MACE-MPA-0 (machine-learned potential) predicts that Hg2CdMgS4 (space group P3m1, #156) has a ΔHf of -0.58 eV/atom.
MACE-MPA-0+D3(BJ) (machine-learned potential) gives Ba2SiO4 (space group P21/m) (-1.2% biaxial strain in the (100) plane) an average volume per atom of 17.5 Å³ per atom. In experiments on unstrained Ba2SiO4 (Pnma), the volume is 15.84 Å³/atom (diffraction).
MACE-MPA-0 (machine-learned potential) gives Sc2SbAs (space group R-3m) an arithmetic mean of the Voigt and Reuss shear moduli of 44.13 GPa, an E_VRH of 110.1 GPa, a second-order elastic constant C11 of 123.6 GPa, a second-order elastic constant C12 of 36.86 GPa, a second-order elastic constant C13 of 53.57 GPa and a second-order elastic constant C33 of 119.0 GPa.
hybrid DFT (HSE06) gives In6AlAs6P (space group R3m) (-3% biaxial strain in the (0001) plane) a strain perpendicular to the (0001) plane of 1.777 %.
BEEF-vdW predicts that Co3Os2Ge (space group P-3m1, #164) (remark: doubtful) has a ΔHf of 0.22 eV/atom.
DFT (PBEsol) gives Ca5B3O9F (space group Cm) an average volume per atom of 12.5 Å³ per atom. Measurements on it find a volume of 12.59 Å³/atom (diffraction).
TASK predicts that Mg4NiO5 (space group C2/m) (spins up-up-down) has a magnetic moment per atom of 0.07 μB/atom.
HSE06+D3 gives C17H22B10 (space group P-1, #2) (under 0.5 GPa pressure) a calculated lowest direct bandgap of 2.831 eV.
DFT-LDA gives SrCaNI (space group P63mc) a ΔHf of -1.50 eV/atom.
AK13 predicts that Zn2HgSn2Te5 (space group R3m, #160) has a hole effective mass (harmonic mean over directions) of 0.625 m0.
r2SCAN+rVV10 predicts that CoTaSc2 (space group Imm2, #44) (+2% isotropic strain within the (010) plane) has an electronic DOS in a window of about ±0.2 eV centered on the Fermi energy of 0.707 states/eV per atom, a mean carrier speed at the Fermi energy of 3.138 10⁵ m/s, a strain-induced change in total energy of 10.36 meV atom⁻¹ and an average in-plane stress (tensile positive) of 4.538 GPa.
GW (G0W0 from r2SCAN) gives MgPbZn4Te6 (space group P3m1) a calculated lowest direct bandgap of 1.969 eV.
DFT (r2SCAN) predicts that TlNiTe (space group C2/m, #12) (cell parameters taken from NiTlSe) has an electronic DOS in a window of about ±0.2 eV centered on the Fermi energy of 0.329 states/eV per atom.
WC predicts that FeHfSb (space group P63mc, #186) (remark: doubtful: it includes the strain energy of another functional's geometry) has a ΔHf of -0.40 eV/atom.
vdW-DF3-opt2 gives InSeBr (space group P63mc, #186) a calculated lowest direct bandgap of 1.464 eV.
PET-OMat-S (machine-learned potential) predicts that CuMn2Cr (space group Fm-3m, #225) (remark: without LO-TO splitting) has a highest optical phonon frequency at Γ of 237 cm^-1.